DFT results

Formula  Space group  Case  Functional  Remark  Calculated lowest direct bandgap [eV]  measured
SrCaPBr(110) surface  P4/mmm, #123  film 6.1 angstroms in thickness  GGA-PBEsol  -  0.902  -
chalcopyrite MgSiN2  -  -  PBE0@PBE  -  5.614  MgSiN2 (Pna21): smallest direct gap = 6.35 eV (film, optical transmittance)
wurtzite AlN  P63mc  (10-10) surface, 16.2 Å film  GGA-PBEsol  -  2.892  bulk AlN (2H, P63mc): band gap = 6.2 eV (direct)
ordered CdS0.75Te0.25(11-20) surface  R-3m, #166  film 3.9 angstroms in thickness  AM05  -  1.271  -
wurtzite ZnTe(10-10) surface  -  film 14.8 angstroms in thickness  HSE06@PBE  -  2.470  ZnTe (P63mc): band gap = 2.3 eV (nanostructure, micro-photoluminescence of single nanowires at room temperature)
ordered Mg0.2Zn0.8S  R3m, #160  -  PBE+D4  -  2.076  -
AgP2  P21/c, #14  -  PBE+D3  -  0.727  -
tetragonal SrMoO4  -  -  HSE06@PBE  -  5.532  -
ordered Ga1.5Al0.5NP(010) surface  Cm, #8  film 7.0 angstroms in thickness  r2SCAN+D3(BJ)  -  2.024  -
ordered In0.6Al0.4P0.8As0.2  R3m, #160  -  PBEsol+D3(BJ)  -  1.092  -
Ba2SnO4  -  (001) film, about 13 Å thick, with Sr for the outermost Ba  HSE06@PBE  -  4.188  -
ordered CdSe0.5Te0.5(11-20) surface  P3m1, #156  film 6.7 angstroms in thickness  PBE0@PBE  -  3.143  -
ordered Ge0.25Si0.75  C2/m, #12  -  AM05  -  0.858  -
ordered In0.5Ga0.5N(11-20) surface  P3m1, #156  film 8.4 angstroms in thickness  GGA-PBEsol  -  0.747  In0.5Ga0.5N (alloy, wurtzite, P63mc): band gap = 1.75 eV (film, 295 K, optical absorption)
SiO2  I41/amd  (100) surface, 5.3 Å film  DFT-LDA  -  4.275  bulk SiO2 (P42/mnm): optical gap = 8.75 eV (single crystal, 290 K, optical absorption threshold)
ordered Mg0.5Zn0.5O  R3m, #160  -  GGA-PBE  -  1.623  Mg0.5Zn0.5O (alloy, P63mc): band gap = 4.5 eV (film)
beta-NaS  P63/mmc  -  HSE  -  2.433  -
AlNbAs2Br2  Pm, #6  -  WC  -  0.571  -
ordered Sn0.5Ge0.5Se0.5Te0.5(11-20) surface  R3m, #160  film 4.2 angstroms in thickness  HSE  -  1.657  -
MgHg2S3  P3m1  (11-20) surface, 6.2 Å film  LAK  -  1.867  -
Hf2ZrS6  C2/m, #12  2D form, 2 ML  optB88-vdW  -  1.229  -
MgCd2SeTe2  P3m1  (11-20) surface, 4.5 Å film  GGA-PBE  -  2.259  -
BiSb3S2Te4  Cm  (010) surface, 6.3 Å film  GGA-PBE  doubtful: the cells may differ in a second way, such as a distortion that only some of them made, so their differences needn't come from the stated change  0.197  -
ZrNCl  R-3m  sheet, 1 layer  DFT-LDA  -  2.094  bulk ZrNCl (R-3m): smallest direct gap = 3.4 eV (at an unstated temperature, by optical absorption)